First-principles data

Measurements on BaMgF4 (Cmc21) find a bulk modulus of 60.65 GPa (orthorhombic, 293 K, adiabatic, Hill average of single-crystal constants, ultrasonic pulse). With HSE06+D3, we obtain for barium magnesium fluoride (Cmc2_1) a bulk modulus K of 63 GPa.

When InSb2Se4Br (C2/m) is measured, the volume is 27.35 Å³/atom (293 K, diffraction). Calculations on InSb2Se4Br (C2/m) with HSE06+D3 yield a V/N of 26.1 Å³/atom.

With optB86b-vdW, we obtain for L12 ScPt3 (Pm-3m) a magnetic moment of 0.00 Bohr magnetons per atom.

Experiment gives SiP2O7 (P21/c) a volume of 10.88 Å³/atom (diffraction). With LDA, we obtain for cubic silicon pyrophosphate (Pa-3) a V/N of 11.1 Å³/atom.

As measured, TlBr (Pm-3m) has a formation enthalpy of -173.2 kJ/mol, or -0.8975 eV/atom (298.15 K). Calculations on CsCl-type thallium bromide with LDA yield an E_f of -0.75 eV/atom.

Calculations on Fe3Al2Si4 (Cmcm) with vdW-DF3-opt2 yield an E_f of -0.44 eV/atom.

Calculations on α-manganese sulfide with HSEsol yield a theoretical band gap of 2.73 eV.

Experiment gives ZrCoSb (F-43m) a = 6.068 Å (half-Heusler). With revPBE, we obtain for half-Heusler ZrCoSb a cell length a of 6.128 Å.

Calculations on Ga4SnS7 (Pc) with r2SCAN yield an E_f of -0.78 eV/atom.

With r2SCAN, we obtain for K2FeGe3Se8 (P2_1) (remark: in its own antiferromagnetic order) a magnetic moment of 0.00 Bohr magnetons per atom.

Measurements on ZnSc2S4 (Fd-3m) find a band gap of 2.1 eV (powder, 300 K, optical). With LC-ωPBE, we obtain for spinel ZnSc2S4 (structure from r2SCAN relaxation) a theoretical direct gap E_g^dir of 6.27 eV.

Measurements on ZrNi5 (F-43m) find a Debye temperature of 485 K (AuBe5 type). With optB88-vdW, we obtain for AuBe5-type ZrNi5 (F-43m) a longitudinal velocity of sound of 5.93 km s⁻¹, a transverse acoustic velocity of 3.14 km s⁻¹ and a Debye temperature θ_D of 450 K.